r²SCAN+U gives rhombohedral Sm7Mo7O30 (space group No. 148) a volume of 12.4 Å³ per atom.
r2SCAN meta-GGA predicts that orthorhombic FeNiPt (space group No. 44) has a volume of 12.8 Å³ per atom.
r²SCAN+U predicts that monoclinic Ta2V4O9 (space group No. 15) has a volume of 11.1 Å³ per atom.
HSE06 hybrid DFT gives rhombohedral Rb4Zn7Pb6Sb10 (space group No. 161) a volume of 32.4 Å³ per atom.
r2SCAN meta-GGA gives orthorhombic Co6Al5Ge (space group No. 65) a volume of 11.4 Å³ per atom.
Experiment gives HfO2 (P21/c) a volume of 11.53 Å³/atom (diffraction). HSE06 hybrid DFT predicts that rutile HfO2 has a volume of 12.6 Å³ per atom.
As measured, SbOF (Pnma) has a volume of 16.62 Å³/atom (diffraction). r²SCAN+D4 predicts that orthorhombic SbOF (space group No. 19) has a volume of 17.1 Å³ per atom.
r²SCAN+U gives orthorhombic Cs4PbFeO6 (space group No. 38) a volume of 20.9 Å³ per atom.